DFT results

Task: estimate the r2SCAN result for ScGaAl2O6 (R3).
Answer: mean atomic volume 9.5 A^3/atom

Q: What does PBE give for Hf2CN (C2/m)?
A: The mean atomic volume is 12.2 A^3/atom.

Task: estimate the revPBE result for ordered Ti0.4Zr0.6N (Immm).
Answer: mean atomic volume 11.4 A^3/atom

Task: estimate the PET-OMat-S (machine-learned potential) result for α-AlF3.
Answer: mean atomic volume 11.6 A^3/atom
In the lab, AlF3 (R-3c) shows a volume of 10.90 Å³/atom (diffraction).

Q: What does LDA give for SrCdF4 (R-3m)?
A: The mean atomic volume is 13.9 A^3/atom.

Task: estimate the PBEsol result for orthorhombic ZnSiN2.
Answer: mean atomic volume 10.3 A^3/atom

Task: estimate the PET-OMAD-S (machine-learned potential) result for GaSc2AlB2N6 (Cm).
Answer: mean atomic volume 10.2 A^3/atom

Task: estimate the AM05 result for CsRbSnClI5 (Imm2).
Answer: mean atomic volume 44.8 A^3/atom